1. (0 1 0) CdBeS2 surface (space group Pna21): r2SCAN+rVV10 semilocal electron affinity 3.44 eV, semilocal ionisation energy 6.47 eV
2. (01-12) Ba2SrTeO6 surface (space group R-3): r2SCAN+rVV10 (remark: from the mean of two faces 0.7 eV apart; about 1.3 eV less on a face of like energy) semilocal electron affinity 0.58 eV, semilocal ionisation energy 4.91 eV
3. (1 1 0) ThTi2O6 surface (space group C2/c): r²SCAN (remark: about 1.1 eV less on a face of like energy) semilocal electron affinity 4.18 eV, semilocal ionisation energy 7.90 eV
4. (21-34) ordered In1.5Ga0.5O3 surface (space group R-3): r2SCAN+rVV10 semilocal electron affinity 4.51 eV, semilocal ionisation energy 6.55 eV
5. BaSrHfSnO6 (space group F-43m), (100) surface: r2SCAN+rVV10 (remark: from the mean of two faces 1.3 eV apart; the crystal distorts in a learned potential) semilocal electron affinity 0.21 eV, semilocal ionisation energy 5.14 eV
6. BaNd2NiO5 (space group Immm), (010) surface: r²SCAN (remark: about 0.9 eV less on a face of like energy; 4f levels left out) semilocal electron affinity 2.80 eV, semilocal ionisation energy 4.83 eV
7. (1 1 0) Ga2SiTe surface (space group I-42d): r2SCAN+rVV10 semilocal electron affinity 3.90 eV, semilocal ionisation energy 4.96 eV
8. (1 0 0) TlNbOI4 surface (space group C2): r2SCAN+rVV10 semilocal electron affinity 5.41 eV, semilocal ionisation energy 6.01 eV
9. hieratite (K2SiF6), (1 1 1)-oriented surface: r2SCAN+rVV10 semilocal electron affinity -0.39 eV, semilocal ionisation energy 8.31 eV
10. (1 1 0) Bi3GaO6 surface (space group Cmc21): r2SCAN+rVV10 (remark: the crystal distorts in a learned potential) semilocal electron affinity 2.75 eV, semilocal ionisation energy 5.65 eV
11. orthorhombic SrSnO3 (space group Pnma), (010) surface: r2SCAN+rVV10 (remark: from the mean of two faces 1.8 eV apart; about 1.9 eV more on a face of like energy) semilocal electron affinity 2.67 eV, semilocal ionisation energy 5.38 eV [experiment: SrSnO3 (Pnma): ionisation energy 7.923 eV (film, 11 nm, in situ UPS)]
12. (1 0 0) Co3O2F4 surface (space group P21/c): r2SCAN+rVV10 semilocal electron affinity 6.10 eV, semilocal ionisation energy 6.53 eV
13. (10-12) Ca2VO3 surface (space group P-3m1): r2SCAN+rVV10 semilocal electron affinity -0.12 eV, semilocal ionisation energy 1.67 eV
14. BeCN2 (space group I-4m2), (100) surface: r2SCAN+rVV10 semilocal electron affinity 2.24 eV, semilocal ionisation energy 6.31 eV
15. (1 0 0) NaHoHf2O6 surface (space group Imm2): r2SCAN+rVV10 (remark: a learned potential puts a cut that couldn't be used 0.17 J/m² lower; the crystal distorts in a learned potential; 4f levels left out) semilocal electron affinity 1.89 eV, semilocal ionisation energy 6.85 eV
16. (0001) HgGa2S2 surface (space group R-3m): r2SCAN+rVV10 semilocal electron affinity 4.12 eV, semilocal ionisation energy 5.57 eV
17. (1 0 0) SiAs4Se8 surface (space group F-43m): r2SCAN+rVV10 semilocal electron affinity 4.39 eV, semilocal ionisation energy 5.10 eV
18. (0 1 0) Ag2HgGeS4 surface (space group Pc): r2SCAN+rVV10 semilocal electron affinity 5.10 eV, semilocal ionisation energy 5.95 eV
19. (0 0 1) scheelite-type ZrGeO4 surface: r²SCAN semilocal electron affinity 3.36 eV, semilocal ionisation energy 7.95 eV
20. RuSb3O7 (space group C2), (11-1) surface: r2SCAN+rVV10 (remark: from the mean of two faces 1.0 eV apart; a learned potential puts a cut that couldn't be used 0.05 J/m² lower; the crystal distorts in a learned potential) semilocal electron affinity 4.75 eV, semilocal ionisation energy 4.89 eV
21. (1 0 0) spinel MnGa2O4 surface: r2SCAN+rVV10 semilocal electron affinity 3.20 eV, semilocal ionisation energy 4.94 eV
22. (-1 1 1) NaPrF4 surface (space group P1): r2SCAN+rVV10 (remark: 4f levels left out) semilocal electron affinity 0.90 eV, semilocal ionisation energy 9.01 eV
23. (0 0 1) Pr2O2Te surface (space group I4/mmm): r²SCAN (remark: about 1.8 eV less on a face of like energy; 4f levels left out) semilocal electron affinity 4.12 eV, semilocal ionisation energy 6.17 eV
24. (0001) SrBe3O4 surface (space group P-62c): r2SCAN+rVV10 (remark: from the mean of two faces 1.7 eV apart) semilocal electron affinity 0.84 eV, semilocal ionisation energy 5.38 eV